First-principles data

According to DFT-r2SCAN, monoclinic Ti2CrN3 (C2/m) (sheared by +4.5% between the [010] and [001] axes) has a density of states within about 0.4 eV of the Fermi level of 0.410 states/eV per atom, a spin polarisation near the Fermi level of -6.38 % and a largest spin moment on one atom of 2.024 μB. According to DFT-PBE, β-Si3N4 (-3% axial strain in the [1-100] direction) has a lowest optical phonon at the zone centre (negative if imaginary) of 165.7 cm⁻¹. According to SevenNet-l3i5+D3(BJ) (machine-learned potential), Al4TeSeS2 (P3m1) (+0.5% biaxial strain in the (0001) plane) has a lowest optical phonon at the zone centre (negative if imaginary) of 21.13 cm⁻¹. At the DFT-r2SCAN level, rhombohedral K4ZnCSe (R3m) (remark: doubtful: it includes the strain energy of another functional's geometry) shows an energy of formation of -0.10 eV per atom. At the vdW-DF-cx level, orthorhombic SnSi2O6 (C222) (remark: doubtful) shows a hole mass (harmonic mean over directions) of 1.696 m_e. At the HSEsol level, a sheet of ScAlO3 shows a calculated smallest direct gap of 3.741 eV. At the DFT-PBE level, InBN2 (P3m1) shows an energy of formation of 0.19 eV per atom. At the DFT-PBE level, NaAuH2O2 (Pm) (at 8 GPa) shows a volume of 10.0 Å³ per atom. At the MS2 level, hexagonal AuAg (P-6m2) shows a volume of 17.0 Å³ per atom. At the DFT-PBEsol level, LaSn2Pb (P4/mmm) (remark: doubtful: it includes the strain energy of another functional's geometry) shows an energy of formation of -0.58 eV per atom. According to DFT-r2SCAN, VTaNb2N4 (P-6m2) (P-6m2 order with 9% unlike pairs) has a density of 9.526 g/cm³, a mean distance to the nearest neighbour of 2.180 Å, a lattice constant a of 2.907 Å and a lattice constant c of 22.56 Å. At the PBE+D3(BJ) level, trigonal InSbCl3I3 (P3) shows a shear modulus (Hill average) of 5.95 GPa, a Young's modulus (Hill average) of 15.20 GPa, an elastic constant C11 of 30.57 GPa, an elastic constant C12 of 10.13 GPa and an elastic constant C13 of 3.52 GPa. At the PET-MAD-S 1.6 (machine-learned potential) level, rock-salt CsF (Fm-3m) shows a volume of 27.2 Å³ per atom. In the lab, CsF (Fm-3m) shows a volume of 27.11 Å³/atom (diffraction). According to DFT-PBEsol, monoclinic ordered Hf0.5Ti0.5IrSi2 (Pm) has a lattice constant a of 4.687 Å, a lattice constant b of 3.865 Å, a lattice constant c of 6.405 Å, a density of 10.35 g/cm³, a mean distance to the nearest neighbour of 2.419 Å and a β of the conventional cell of 90.91 °. According to DFT-PBE, monoclinic BaPSe3 (P2_1/c) (with the lattice vectors of BaPS3) has a hole mass (harmonic mean over directions) of 0.802 m_e. According to MEAM (force field), Pt3Fe (P4/mmm) (+3.6% biaxial strain in the (001) plane) has an energy relative to the unstrained cell of 20.59 meV/atom and a mean in-plane stress, positive in tension of 5.880 GPa. According to DFT-PBEsol, L21 CrMn2Al (Fm-3m) (remark: doubtful) has a net moment of 0.26 μB per atom. At the DFT-r2SCAN level, monoclinic YInSi2O7 (C2) shows a hole mass (harmonic mean over directions) of 2.598 m_e. At the MACE-MPA-0+D3(BJ) (machine-learned potential) level, Cd4ZnSe4Te (R3m) shows a volume of 28.8 Å³ per atom. According to PBE+D3(BJ), MoSeTe (P63mc) (+1.6% biaxial strain in the (0001) plane) has an energy relative to the unstrained cell of 5.902 meV/atom and a mean in-plane stress, positive in tension of 2.820 GPa. At the DFT-PBEsol level, orthorhombic CoPtSi2 (Pmc2_1) (+2.25% (001) biaxial strain, out-of-plane dimension fixed) shows a density of states within about 0.2 eV of the Fermi level of 0.207 states/eV per atom, an energy relative to the unstrained cell of 16.76 meV/atom and a mean in-plane stress, positive in tension of 8.832 GPa. At the EAM (force field) level, body-centered cubic Al shows a volume of 16.9 Å³ per atom. Experiment gives Al (Fm-3m) a volume of 16.60 Å³/atom (diffraction). According to HSE06@PBE, monoclinic Zn2As2O7 (C2/m) has a calculated smallest direct gap of 4.444 eV. At the HSE06@PBE level, SiO2 (Pccn) shows a calculated smallest direct gap of 7.487 eV. Experiment gives SiO2 (P42/mnm) an optical gap of 8.75 eV (single crystal, 290 K, optical absorption threshold). At the PBE+D3(BJ) level, monoclinic SnSSe (C2/m) shows a bulk modulus of 34 GPa. According to DFT-r2SCAN, tetragonal NaNdO2 (I4_1/amd) (remark: not the ground state) has a calculated band gap of 1.97 eV. According to DFT-PBEsol, rhombohedral ordered Hg0.5Zn0.5S (R3m) (with the lattice vectors of CdZnS2) has a bulk modulus of 71 GPa. At the DFT-PBE level, InGa2AlO6 (Cm) (-2% uniaxial strain along [100]) shows a volume of 11.4 Å³ per atom. According to rSCAN, YGaN2 (P4/mmm) (at 3 GPa) (remark: doubtful) has a density of states within about 0.2 eV of the Fermi level of 0.095 states/eV per atom. According to r²SCAN+rVV10, cubic InCuNiSn (F-43m) has a calculated band gap of 0.00 eV. At the HSEsol level, cubic CO2 (Fd-3m) shows a calculated band gap of 5.89 eV. At the r²SCAN+D3(BJ) level, tetragonal MgSnO2 (P4mm) (P = 2 GPa) shows a lattice constant a of 3.790 Å, a lattice constant c of 4.449 Å, a density of 4.548 g/cm³, a mean distance to the nearest neighbour of 2.028 Å and a mean distance from the Mg site to its 4 nearest neighbours of 1.979 Å.